{"compound": "rhombohedral Cs2FI", "space_group": "#166", "method": "PET-MAD-S 1.6 (machine-learned potential)", "remark": "without LO-TO splitting", "highest zone-center phonon frequency [cm-1]": 142}
{"compound": "alpha-MoSi2", "space_group": "I4/mmm", "system": "-0.75% biaxial strain in the (110) plane", "method": "MACE-MPA-0 (machine-learned potential)", "remark": "without LO-TO splitting", "highest zone-center phonon frequency [cm-1]": 394, "lab value": "unstrained MoSi2 (I4/mmm): highest zone-centre phonon 440 cm⁻¹ (Raman scattering)"}
{"compound": "orthorhombic tridymite (silica)", "space_group": "#20", "system": "uniaxially strained by +2.4% along [100], zero transverse strain", "method": "PBE", "remark": "without LO-TO splitting", "highest zone-center phonon frequency [cm-1]": 1230, "lab value": "unstrained SiO2 (P42/mnm): highest zone-centre phonon 966.2 cm⁻¹ (Raman)"}
{"compound": "L10 CuNi", "system": "(001)-plane biaxial strain: -1.6%", "method": "EAM (force field)", "remark": "without LO-TO splitting", "highest zone-center phonon frequency [cm-1]": 278}
{"compound": "BaFe2ZrO6", "space_group": "R3", "method": "PET-OMat-S (machine-learned potential)", "remark": "without LO-TO splitting", "highest zone-center phonon frequency [cm-1]": 641}
{"compound": "tetragonal niobium arsenide (NbAs)", "space_group": "#109", "system": "same cell size and shape as NbP", "method": "PBE", "remark": "without LO-TO splitting", "highest zone-center phonon frequency [cm-1]": 309, "lab value": "unstrained NbAs (non-centrosymmetric body-centred tetragonal (NbAs type), I41md): highest zone-centre phonon 268.2 cm⁻¹ (single crystal, 300 K, polarized micro-Raman)"}
{"compound": "GeSSe", "system": "sheet", "method": "PET-MAD-S 1.6 (machine-learned potential)", "remark": "without LO-TO splitting", "highest zone-center phonon frequency [cm-1]": 371}
{"compound": "TaNb3P4", "space_group": "C2", "system": "+3% biaxial strain in the (001) plane, other dimensions held", "method": "PBEsol", "remark": "without LO-TO splitting", "highest zone-center phonon frequency [cm-1]": 378}